DFT results

r2SCAN gives silver (Ag) a cell volume per atom of 17.3 Å³ per atom. In experiments on it, the volume is 17.05 Å³/atom (293 K, diffraction).
PBEsol predicts that Co1 Fe1 Ni1 (Imm2) has a cell volume per atom of 10.7 Å³ per atom.
r2SCAN predicts that alpha-lithium nitride (+1% (0001) biaxial strain) has a cell volume per atom of 11.2 Å³ per atom. When unstrained Li3N (P6/mmm) is measured, the volume is 11.36 Å³/atom (diffraction).
PBE predicts that C1 Ge1 Sn2 (Pm) has a cell volume per atom of 21.6 Å³ per atom.
SevenNet-0 (machine-learned potential) gives β-germanium nitride (+1% (0001) biaxial strain) a cell volume per atom of 12.9 Å³ per atom.
GFN1-xTB (tight binding) predicts that GeSi5N8 (R-3m) has a cell volume per atom of 9.2 Å³ per atom.
MACE-MPA-0+D3(BJ) (machine-learned potential) gives Mo2 S7 Se1 W2 (Cm) (ε_[001] = +1%, uniaxial) a cell volume per atom of 18.3 Å³ per atom.
CHGNet 0.3.0 (machine-learned potential) predicts that Ca1 Nb2 O6 Ta1 (Amm2) (-3% (100) biaxial strain) has a cell volume per atom of 11.8 Å³ per atom.
PBE gives zirconium silicate (ZrSiO4) (P2/c) (3 GPa) a cell volume per atom of 11.3 Å³ per atom. Experiment gives ZrSiO4 (I41/amd) at ambient pressure a volume of 10.97 Å³/atom (diffraction).
PET-OMat-S (machine-learned potential) predicts that Se1 Sn4 Te3 (P4/mmm) has a cell volume per atom of 31.7 Å³ per atom.
MACE-MPA-0 (machine-learned potential) gives Ge5 Si3 (Pmm2) (ε_[100] = -1.5%, uniaxial) a cell volume per atom of 21.9 Å³ per atom.
PET-OMAD-S (machine-learned potential) predicts that Ge9 Si1 (R3m) has a cell volume per atom of 22.5 Å³ per atom.
PET-OMat-S (machine-learned potential) predicts that Pb6SSe3Te2 (Pm) (-1.5% uniaxial strain along [001]) has a cell volume per atom of 31.1 Å³ per atom.
GFN1-xTB (tight binding) gives C1 N1 Ti2 (P-3m1) (ε_[0001] = +0.75%, uniaxial) a cell volume per atom of 9.7 Å³ per atom.
GFN1-xTB (tight binding) gives Co1 Ge1 Ni3 Si3 (Pm) (remark: doubtful: it relaxed to a cell whose proportions differ from the given one's by over 8%) a cell volume per atom of 13.2 Å³ per atom.
PET-OMat-S (machine-learned potential) gives Al1 In1 N3 Y1 (I4mm) a cell volume per atom of 12.4 Å³ per atom.
PBEsol predicts that Cu4 Ga1 Mg1 (P-6m2) (10 GPa) has a cell volume per atom of 12.1 Å³ per atom.
PBEsol gives Zr6CoAlSb (P-62c) a cell volume per atom of 20.1 Å³ per atom.
GFN1-xTB (tight binding) gives Co3 Pt1 Si4 (R3) a cell volume per atom of 12.6 Å³ per atom.
PBEsol gives Al1 Ga1 O6 Sc2 (P-6m2) (ε_[11-20] = -1.2%, uniaxial) a cell volume per atom of 10.6 Å³ per atom.
LDA predicts that scandium iodide (ScI3) (P-31m) has a cell volume per atom of 34.8 Å³ per atom.
MACE-MPA-0 (machine-learned potential) predicts that zinc sulfide (ZnS) (P63mc) (P63mc configuration 1 prior to optimization) has a cell volume per atom of 20.2 Å³ per atom. Measurements on it find a volume of 19.78 Å³/atom (16-layer polytype, diffraction).
LDA gives manganese(II) iodide (MnI2) (P-3m1) (remark: not the ground state) a cell volume per atom of 31.1 Å³ per atom.
PBEsol predicts that Cl12 Cs4 Li1 Na1 Sb2 (I4/mmm) (ε_[001] = -1%, uniaxial) has a cell volume per atom of 29.7 Å³ per atom.
PBE predicts that As1 Hg2 I1 (R3m) (+1.6% (0001) biaxial strain) has a cell volume per atom of 37.8 Å³ per atom.
PET-OMat-S (machine-learned potential) predicts that Rh5B4 (P63/mmc) has a cell volume per atom of 10.9 Å³ per atom. As measured, it has a volume of 10.72 Å³/atom (diffraction).
PBE gives As1 Ga3 Sb2 (Imm2) (ε_[100] = -2.4%, uniaxial) a cell volume per atom of 27.4 Å³ per atom.
PBE gives CoNiGe2 (Pmc21) a cell volume per atom of 13.5 Å³ per atom.
PET-MAD-S 1.6 (machine-learned potential) predicts that InAl2Sb3 (Imm2) has a cell volume per atom of 31.2 Å³ per atom.
PET-OMAD-S (machine-learned potential) predicts that AlTaO4 (Cmmm) (at 9 GPa) has a cell volume per atom of 9.9 Å³ per atom. As measured, AlTaO4 (C2/m) at ambient pressure has a volume of 11.73 Å³/atom (diffraction).
revTPSS gives rutile (titanium dioxide) a cell volume per atom of 10.6 Å³ per atom. When it is measured, the volume is 10.41 Å³/atom (diffraction).
WC predicts that Al3 Ga1 S6 (R3) (ε_[0001] = +1.5%, uniaxial) has a cell volume per atom of 17.8 Å³ per atom.